Task: estimate the r²SCAN result for tetragonal AuLi$_2$PS$_4$ [I$\bar{4}$].
Answer: ΔH$_f$ -0.72 eV atom⁻¹

Task: estimate the r²SCAN result for orthorhombic AlLiP$_2$S$_6$ [Fdd2] (temperature: 300).
Answer: r2SCAN Boltzmann-transport lattice thermal conductivity κ$_l$ along the best-conducting direction at 300 K 1.56 W/m·K, isotropic average of the lattice thermal conductivity tensor at 300 K without isotopic disorder (phonon Boltzmann equation, r2SCAN meta-GGA) 1.19 W/m·K, 4-phonon to total scattering rate ratio for heat-carrying modes (phonon BTE, r2SCAN, 300 K) 14 % and κ-weighted median phonon MFP (r2SCAN, BTE, 300 K) 8.5 nm

Task: estimate the GGA-PBEsol result for tetragonal Ti$_2$BaP$_2$O [P4/mmm].
Answer: ΔH$_f$ -1.71 eV atom⁻¹

Task: estimate the r²SCAN result for L12 TiPt3 [Pm-3m].
Answer: density ρ 17.44 g/cm³, energy relative to the most stable decomposition products -63 meV atom⁻¹, cohesion energy 6.35 eV atom⁻¹ and electronic density of states at the Fermi level N(E$_F$) 0.25 per eV per atom

Q: What does r²SCAN give for monoclinic TiLi$_2$K$_2$Se$_4$ [P2/c]?
A: The magnetization M is 0.00 μ_B/atom.

Task: estimate the r²SCAN+rVV10 result for VO2(ClO2) [Cc] (remark: without LO-TO splitting).
Answer: ω$_{max}$(Γ) 937 cm^-1

Task: estimate the an independent-particle absorption spectrum (r²SCAN, shifted to HSE06's gap) result for orthorhombic PdK$_2$C$_2$ [Immm] (gap: HSE06, wavelength: 589, thickness: 500).
Answer: calculated energy of the absorption threshold above the fundamental gap 0.00 eV, spread of the absorption onset energy E$_{onset}$ between polarisations 0.69 eV, α at λ = 589 nm 0.00 per μm and theoretical maximum solar cell efficiency for a film 500 nm thick 20.4 %

Q: What does GGA-PBEsol give for Y4CuS3 [I4/mmm]?
A: The ω$_{ln}$ is 16.9 meV, the intrinsic London penetration depth is 72 nm, the intrinsic coherence length ξ$_0$ is 1313 nm and the electron–phonon coupling constant times mean square phonon energy is 158 meV².

Task: estimate the PBEsol, quasi-harmonic to first order result for hexagonal MoZrC$_2$ [P6$_3$/mmc].
Answer: PBEsol coefficient of linear thermal expansion (CLTE) at 300 K, averaged over the three axes 4.4 10⁻⁶/K, average linear thermal expansion coefficient from 300 to 1000 K calculated with PBEsol 5.6 10⁻⁶/K, average Grüneisen parameter at 300 K (PBEsol) 1.50, α$_a$ at 300 K (PBEsol) 4.5 10⁻⁶/K, PBEsol thermal expansion coefficient of lattice parameter b at T = 300 K 4.5 10⁻⁶/K and α$_c$ (300 K, PBEsol) 4.2 10⁻⁶/K

Experiment gives Li2B4O7 (I41cd) a formation enthalpy of -3390 kJ/mol, or -2.703 eV/atom (298.15 K, National Bureau of Standards selected thermochemical value).
Q: What does GGA-PBEsol give for tetragonal Li$_2$B$_4$O$_7$ [I4$_1$cd]?
A: The ΔH$_f$ is -2.48 eV atom⁻¹.

Q: What does r²SCAN+rVV10 give for cubic TiO [Pm$\bar{3}$m]?
A: The highest magnetic moment on any atom is 0.22 μB, the μ_0M_s is 0.21 T, the magnitude of the spin polarisation of the Fermi-level density of states is 15 % and the energy advantage of parallel spin alignment over the best alternative arrangement is 7 meV per magnetic atom.

Q: What does a learned potential, quasi-harmonic to first order, on a structure that the potential relaxed and DFT didn't give for hexagonal Co$_3$GdB$_2$ [P6/mmm]?
A: The mean linear thermal expansivity at 300 K calculated with a machine-learned force field (MLFF) is 8.7 10⁻⁶/K, the Grüneisen γ (300 K, ML potential) is 1.61, the thermal pressure coefficient at 300 K from a machine-learning potential is 5.08 MPa/K, the lattice thermal expansion coefficient (1/a)(da/dT) at 300 K with an ML potential is 3.4 10⁻⁶/K, the linear thermal expansion coefficient along the b axis at 300 K from a machine-learned potential is 3.4 10⁻⁶/K and the coefficient of linear thermal expansion parallel to c at 300 K (machine learning force field) is 19.5 10⁻⁶/K.

Q: What does HSE give for orthorhombic NaLaO$_3$H$_2$ [Fmmm] (remark: without LO-TO splitting)?
A: The ω$_{max}$(Γ) is 3909 cm^-1.

Q: What does r²SCAN give for Lu2Mn3Al [R-3m]?
A: The average volume per atom is 19.0 Å³ per atom.

Q: What does r²SCAN give for monoclinic NbGaO$_4$ [C2/m]?
A: The magnetization M is 0.00 μ_B/atom.

Task: estimate the r²SCAN+rVV10 result for rhombohedral CaNaF$_3$ [R3c].
Answer: frequency of the softest optical mode at the Brillouin-zone center 155 cm^-1 and top of the phonon spectrum at Γ with the LO–TO correction applied 497 cm^-1

Q: What does GGA-PBEsol give for monoclinic Lu$_6$B$_4$O$_{22}$C$_4$ [P2$_1$/c] (compare: mixture)?
A: The GGA-PBEsol atomic volume is 12.30 Å³ per atom and the energy of formation ΔE$_f$ (GGA-PBEsol) is -2.641 eV atom⁻¹.

Q: What does HSE give for double perovskite InBiCs$_2$Br$_6$?
A: The calculated VBM–CBM gap is 0.72 eV.

Q: What does GGA-PBEsol give for hexagonal Pb$_3$Zr$_5$Sb [P6$_3$/mcm]?
A: The average linear CTE at 300 K from full quasi-harmonic PBEsol calculations is 10.6 10⁻⁶/K and the degree of compensation of positive thermal expansion by NTE modes at T = 300 K, calculated with PBEsol is 0.0 %.

Task: estimate the r²SCAN+rVV10 result for Ca2Si2I [R-3m].
Answer: width of the energy window where the principal components of Re ε differ in sign 1.25 eV, C*$_{ab}$ 17, CIE 1976 lightness (L*) 68, CIE a* 15, CIELAB b* 9 and lowest plasma energy E$_p$ over electric-field directions 1.10 eV

Task: estimate the HSE result for SrH2 [P4/nmm].
Answer: magnetization M 0.00 μ_B/atom

Experimentally, ZnBa2TeO6 (12-layer polytype, R-3m) has a band gap of 3.52 eV (powder, UV-visible absorption).
Q: What does HSE give for cubic ZnBa$_2$TeO$_6$ [Fm$\bar{3}$m]?
A: The calculated VBM–CBM gap is 2.62 eV.

Q: What does r²SCAN+D3 give for orthorhombic BeN$_2$H$_4$ [Ibam]?
A: The average volume per atom is 7.2 Å³ per atom.

Task: estimate the HSE result for triclinic KVO$_3$·H$_2$O [P1].
Answer: calculated direct band gap 4.71 eV

Task: estimate the DFT-LDA result for triclinic Ca$_3$RuC$_4$N$_4$ [P$\bar{1}$].
Answer: ΔH$_f$ -0.61 eV atom⁻¹

Task: estimate the r²SCAN+rVV10 result for cubic Na$_2$CsP [Fm$\bar{3}$m].
Answer: lowest optic-mode frequency ω$_{opt}$,min 96 cm^-1, top of the phonon spectrum at Γ with the LO–TO correction applied 213 cm^-1 and vibrational frequency of sodium moving in phase with its own copies 135 cm^-1

Q: What does r²SCAN+rVV10 give for triclinic Cs$_2$SiSbP [P$\bar{1}$]?
A: The calculated direct band gap is 1.43 eV.

Q: What does r²SCAN give for trigonal CuNb$_{10}$Ti [P3m1] (remark: the magnetic order is undecided)?
A: The highest magnetic moment on any atom is 0.21 μB, the μ_0M_s is 0.03 T, the magnitude of the spin polarisation of the Fermi-level density of states is 4 % and the energy advantage of parallel spin alignment over the best alternative arrangement is -1 meV per magnetic atom.

Q: What does HSE06+D3 give for monoclinic RuLa$_3$I$_3$ [P2$_1$/m]?
A: The magnetization M is 0.00 μ_B/atom.

Task: estimate the r²SCAN result for cubic OsBa$_2$LiO$_6$ [Fm$\bar{3}$m].
Answer: lowest plasma energy E$_p$ over electric-field directions 1.14 eV, α$_{sol}$ (flat surface) 75 %, −Re(ε)/Im(ε) at a wavelength of 633 nm 0.00, reflectance (633 nm) 23 %, light transmittance τ$_v$ of a layer of thickness 10 nm under daylight illumination 66 % and difference in reflectivity between polarization directions at a wavelength of 633 nm 0 points

Task: estimate the GGA-PBEsol result for hexagonal GaZnY [P6$_3$mc].
Answer: minimum eigenvalue of the electron-phonon resistivity tensor ρ$_e$-ph at 300 K 13.67 μΩ cm, ratio of the resistivity along the least conductive direction to that along the most conductive 3.83, ρ$_{ph}$(77 K) from Ziman's resistivity formula 2.89 μΩ cm, phonon-limited temperature coefficient of resistivity α (300 K) 0.36 % per K, electron momentum relaxation time at 300 K (Drude model) 39.6 fs and DFT-PBEsol intraband plasma frequency 2.61 eV

Task: estimate the r²SCAN+rVV10 result for rhombohedral Bi$_2$Sn$_2$Na [R$\bar{3}$m].
Answer: magnetization M 0.00 μ_B/atom